DFT results

Compound, Space group, Functional, Result, experiment
ordered Hg₀.₂₅Zn₀.₇₅S, "I4̄2m, tetragonal", hybrid DFT (HSE06), computed smallest valence-to-conduction band separation at the same k-point 2.42 eV; computed SOC-corrected band gap 2.40 eV, -
AlSiCN, "P3m1, trigonal", hybrid DFT (HSE06), computed smallest valence-to-conduction band separation at the same k-point 5.36 eV, -
Ti₂NpO₆, "C2/m, monoclinic", hybrid DFT (HSE06), computed smallest valence-to-conduction band separation at the same k-point 3.44 eV; computed SOC-corrected band gap 3.36 eV, -
NiGd₂BaO₅, "Immm, orthorhombic", hybrid DFT (HSE06), computed smallest valence-to-conduction band separation at the same k-point 3.79 eV; computed SOC-corrected band gap 3.57 eV, -
Pd₃SrO₄, "Pm3̄n, cubic", hybrid DFT (HSE06), computed smallest valence-to-conduction band separation at the same k-point 0.31 eV, "band gap 0.22 eV (cubic NaPt3O4-type, ceramic, transport measurements)"
Ruddlesden-Popper Zn₂K₃F₇, -, hybrid DFT (HSE06), computed smallest valence-to-conduction band separation at the same k-point 7.82 eV; volumetric mass density 3.57 g/cm^3; ΔE vs. competing phases 0 meV per atom, -
Mo2SeS3, P3m1, HSE06+D3, computed smallest valence-to-conduction band separation at the same k-point 1.85 eV; computed SOC-corrected band gap 1.13 eV; volumetric mass density 5.92 g/cm^3; ΔE vs. competing phases 7 meV per atom, "Mo2SeS3 (alloy, P63/mmc): optical gap 1.79 eV (1 layer, photoluminescence)"
hexagonal Li2O2, P63/mmc, hybrid DFT (HSE06), computed smallest valence-to-conduction band separation at the same k-point 4.69 eV; volumetric mass density 2.38 g/cm^3; ΔE vs. competing phases -5 meV per atom, "optical gap 3.0 eV (powder, 295 K, UV/Vis diffuse reflectance), density 2.31 g/cm³ (hexagonal, 298 K)"
NbScN₂, "P6₃/mmc, hexagonal", r²SCANh, computed smallest valence-to-conduction band separation at the same k-point 0.44 eV; computed SOC-corrected band gap 0.39 eV; volumetric mass density 6.42 g/cm^3; ΔE vs. competing phases -116 meV per atom, -
α-lithium gallate, -, hybrid DFT (HSE06), computed smallest valence-to-conduction band separation at the same k-point 6.08 eV; computed SOC-corrected band gap 5.88 eV, "LiGaO2 (Pna21): band gap 5.6 eV (powder, optical band gap)"
NbON (niobium oxynitride), "I4₁md, tetragonal", hybrid DFT (HSE06), computed smallest valence-to-conduction band separation at the same k-point 2.49 eV, NbON (P21/c): band gap 2.1 eV (film)
AlZn₂CuSe₄, "I4̄, tetragonal", hybrid DFT (HSE06), computed smallest valence-to-conduction band separation at the same k-point 2.20 eV; computed SOC-corrected band gap 2.11 eV, -
Cs2RbSbCl6, Fm-3m, hybrid DFT (HSE06), computed smallest valence-to-conduction band separation at the same k-point 4.16 eV; computed SOC-corrected band gap 3.98 eV, -
ordered Ag₂Te₀.₅S₂.₅, "P1̄, triclinic", hybrid DFT (HSE06), computed smallest valence-to-conduction band separation at the same k-point 1.41 eV, -
MoSc₂O₆, "P321, trigonal", hybrid DFT (HSE06), computed smallest valence-to-conduction band separation at the same k-point 3.78 eV, -
La₄Ba₃O₉, "R3, rhombohedral", hybrid DFT (HSE06), computed smallest valence-to-conduction band separation at the same k-point 4.40 eV; volumetric mass density 5.87 g/cm^3; ΔE vs. competing phases 47 meV per atom, -
Sr2GaTaO6, I4/m, hybrid DFT (HSE06), computed smallest valence-to-conduction band separation at the same k-point 5.69 eV, -
2H-tungsten diselenide, "P6₃/mmc, hexagonal", r²SCAN+rVV10, computed smallest valence-to-conduction band separation at the same k-point 1.61 eV, "smallest direct gap 1.71 eV (2H, 77 K, A exciton transition energy, exciton binding not added)"
Tl₂SiSe₃, "P1̄, triclinic", hybrid DFT (HSE06), computed smallest valence-to-conduction band separation at the same k-point 2.20 eV; computed SOC-corrected band gap 1.96 eV, Tl2SiSe3 (phase not stated): band gap 2.1 eV
KSrVO₄ (potassium strontium vanadate), "Pnma, orthorhombic", hybrid DFT (HSE06), computed smallest valence-to-conduction band separation at the same k-point 5.52 eV, -
Hg5O4Cl2, Ibam, DFT (r2SCAN), computed smallest valence-to-conduction band separation at the same k-point 0.70 eV, -
Sr₆BiFeB₆O₁₈, "R3̄, rhombohedral", hybrid DFT (HSE06), computed smallest valence-to-conduction band separation at the same k-point 3.32 eV, -
3R-tungsten disulfide, -, hybrid DFT (HSE06), computed smallest valence-to-conduction band separation at the same k-point 2.30 eV; computed SOC-corrected band gap 1.48 eV, "smallest direct gap 2.06 eV (3R, 77 K, A exciton transition energy, exciton binding not added), optical gap 2.07 eV (3R)"
Ca₂Rb₃F₇, "I4/mmm, tetragonal", hybrid DFT (HSE06), computed smallest valence-to-conduction band separation at the same k-point 8.29 eV, -